[DFT-r2SCAN] orthorhombic Ho11Ni4Al9 (Cmmm, orthorhombic): phonon-limited resistivity at 300 K along the best direction in r2SCAN = 25.82 μΩ cm
[DFT-r2SCAN] trigonal Pt2In3 (P-3m1, trigonal): phonon-limited resistivity at 300 K along the best direction in r2SCAN = 7.73 μΩ cm
[DFT-r2SCAN] hexagonal Tb2RhAl3 (P6_3/mmc, hexagonal): phonon-limited resistivity at 300 K along the best direction in r2SCAN = 39.17 μΩ cm
[DFT-r2SCAN] tetragonal Y4ThAs5 (I4/m, tetragonal): phonon-limited resistivity at 300 K along the best direction in r2SCAN = 18.00 μΩ cm, ratio of the highest to the lowest resistivity by direction in r2SCAN = 1.05, phonon-limited resistivity at 77 K by Ziman's formula in r2SCAN = 2.54 μΩ cm, rise of the phonon-limited resistivity with temperature at 300 K in r2SCAN = 0.366 % per K, Drude lifetime of the electrons at 300 K in r2SCAN = 22.4 fs, plasma energy in r2SCAN = 3.46 eV
[DFT-r2SCAN] tetragonal Ir2AuBe3 (P4/mmm, tetragonal): phonon-limited resistivity at 300 K along the best direction in r2SCAN = 4.16 μΩ cm, ratio of the highest to the lowest resistivity by direction in r2SCAN = 1.72, phonon-limited resistivity at 77 K by Ziman's formula in r2SCAN = 0.71 μΩ cm, rise of the phonon-limited resistivity with temperature at 300 K in r2SCAN = 0.400 % per K, Drude lifetime of the electrons at 300 K in r2SCAN = 23.0 fs, plasma energy in r2SCAN = 6.63 eV
[DFT-r2SCAN] orthorhombic Pr2Cu2Sn3 (Cmcm, orthorhombic): phonon-limited resistivity at 300 K along the best direction in r2SCAN = 34.86 μΩ cm, ratio of the highest to the lowest resistivity by direction in r2SCAN = 4.63, phonon-limited resistivity at 77 K by Ziman's formula in r2SCAN = 9.69 μΩ cm, rise of the phonon-limited resistivity with temperature at 300 K in r2SCAN = 0.347 % per K, Drude lifetime of the electrons at 300 K in r2SCAN = 16.4 fs, plasma energy in r2SCAN = 2.47 eV
[DFT-r2SCAN] MnP-type nickel monosilicide: phonon-limited resistivity at 300 K along the best direction in r2SCAN = 8.89 μΩ cm, ratio of the highest to the lowest resistivity by direction in r2SCAN = 1.08, phonon-limited resistivity at 77 K by Ziman's formula in r2SCAN = 1.02 μΩ cm, rise of the phonon-limited resistivity with temperature at 300 K in r2SCAN = 0.392 % per K, Drude lifetime of the electrons at 300 K in r2SCAN = 18.0 fs, plasma energy in r2SCAN = 5.41 eV [observed: plasma energy 3.8 eV (Drude fit to optical constants)]
[DFT-r2SCAN] hexagonal Pd2Ge (P-62m, hexagonal): phonon-limited resistivity at 300 K along the best direction in r2SCAN = 14.08 μΩ cm, ratio of the highest to the lowest resistivity by direction in r2SCAN = 1.30, phonon-limited resistivity at 77 K by Ziman's formula in r2SCAN = 3.46 μΩ cm, rise of the phonon-limited resistivity with temperature at 300 K in r2SCAN = 0.346 % per K, Drude lifetime of the electrons at 300 K in r2SCAN = 12.3 fs, plasma energy in r2SCAN = 4.89 eV
[DFT-r2SCAN] Ta2Mo2C3 (R-3m): phonon-limited resistivity at 300 K along the best direction in r2SCAN = 18.51 μΩ cm, ratio of the highest to the lowest resistivity by direction in r2SCAN = 4.68, phonon-limited resistivity at 77 K by Ziman's formula in r2SCAN = 3.23 μΩ cm, rise of the phonon-limited resistivity with temperature at 300 K in r2SCAN = 0.396 % per K, Drude lifetime of the electrons at 300 K in r2SCAN = 7.8 fs, plasma energy in r2SCAN = 5.01 eV
[DFT-r2SCAN] orthorhombic MoPt2Si3 (Pmc2_1, orthorhombic): phonon-limited resistivity at 300 K along the best direction in r2SCAN = 16.25 μΩ cm
[DFT-r2SCAN] orthorhombic Tb3ReB7 (Cmcm, orthorhombic): phonon-limited resistivity at 300 K along the best direction in r2SCAN = 107.68 μΩ cm, ratio of the highest to the lowest resistivity by direction in r2SCAN = 1.81, phonon-limited resistivity at 77 K by Ziman's formula in r2SCAN = 15.48 μΩ cm, rise of the phonon-limited resistivity with temperature at 300 K in r2SCAN = 0.434 % per K, Drude lifetime of the electrons at 300 K in r2SCAN = 10.6 fs, plasma energy in r2SCAN = 1.79 eV
[DFT-r2SCAN] trigonal LiBa2Sn6 (P-3m1, trigonal): phonon-limited resistivity at 300 K along the best direction in r2SCAN = 39.13 μΩ cm, ratio of the highest to the lowest resistivity by direction in r2SCAN = 5.13, phonon-limited resistivity at 77 K by Ziman's formula in r2SCAN = 12.13 μΩ cm, rise of the phonon-limited resistivity with temperature at 300 K in r2SCAN = 0.340 % per K, Drude lifetime of the electrons at 300 K in r2SCAN = 4.6 fs, plasma energy in r2SCAN = 4.46 eV
[DFT-r2SCAN] monoclinic Pd8Au2Al (C2/m, monoclinic): phonon-limited resistivity at 300 K along the best direction in r2SCAN = 10.33 μΩ cm
[DFT-r2SCAN] orthorhombic Ho2Ir5B4 (Fmmm, orthorhombic): phonon-limited resistivity at 300 K along the best direction in r2SCAN = 32.09 μΩ cm
[DFT-r2SCAN] cubic Tb6ScS8 (Fm-3m, cubic): phonon-limited resistivity at 300 K along the best direction in r2SCAN = 29.47 μΩ cm
[DFT-r2SCAN] tetragonal Sc4TaN5 (I4/m, tetragonal): phonon-limited resistivity at 300 K along the best direction in r2SCAN = 21.95 μΩ cm, ratio of the highest to the lowest resistivity by direction in r2SCAN = 1.09, phonon-limited resistivity at 77 K by Ziman's formula in r2SCAN = 2.32 μΩ cm, rise of the phonon-limited resistivity with temperature at 300 K in r2SCAN = 0.447 % per K, Drude lifetime of the electrons at 300 K in r2SCAN = 8.1 fs, plasma energy in r2SCAN = 5.18 eV
[DFT-r2SCAN] Nb3Ir (Pm-3n): phonon-limited resistivity at 300 K along the best direction in r2SCAN = 30.10 μΩ cm, ratio of the highest to the lowest resistivity by direction in r2SCAN = 1.00, phonon-limited resistivity at 77 K by Ziman's formula in r2SCAN = 4.28 μΩ cm, rise of the phonon-limited resistivity with temperature at 300 K in r2SCAN = 0.366 % per K, Drude lifetime of the electrons at 300 K in r2SCAN = 9.4 fs, plasma energy in r2SCAN = 4.15 eV
[DFT-r2SCAN] cubic Ho3Ni6In2 (Im-3m, cubic): phonon-limited resistivity at 300 K along the best direction in r2SCAN = 89.01 μΩ cm
[DFT-r2SCAN] CsCl-type SrCd: phonon-limited resistivity at 300 K along the best direction in r2SCAN = 19.77 μΩ cm
[DFT-r2SCAN] Ti5Al2C3 (R-3m): phonon-limited resistivity at 300 K along the best direction in r2SCAN = 11.12 μΩ cm
[DFT-r2SCAN] trigonal NbVC (P3m1, trigonal): phonon-limited resistivity at 300 K along the best direction in r2SCAN = 25.20 μΩ cm
[DFT-r2SCAN] trigonal diniobium carbide (P-3m1, trigonal): phonon-limited resistivity at 300 K along the best direction in r2SCAN = 20.81 μΩ cm
[DFT-r2SCAN] rhombohedral In3Te2 (R-3m, rhombohedral): phonon-limited resistivity at 300 K along the best direction in r2SCAN = 27.07 μΩ cm, ratio of the highest to the lowest resistivity by direction in r2SCAN = 1.80, phonon-limited resistivity at 77 K by Ziman's formula in r2SCAN = 7.02 μΩ cm, rise of the phonon-limited resistivity with temperature at 300 K in r2SCAN = 0.341 % per K, Drude lifetime of the electrons at 300 K in r2SCAN = 8.0 fs, plasma energy in r2SCAN = 4.38 eV
[DFT-r2SCAN] hexagonal HoPtSn (P-62m, hexagonal): phonon-limited resistivity at 300 K along the best direction in r2SCAN = 18.89 μΩ cm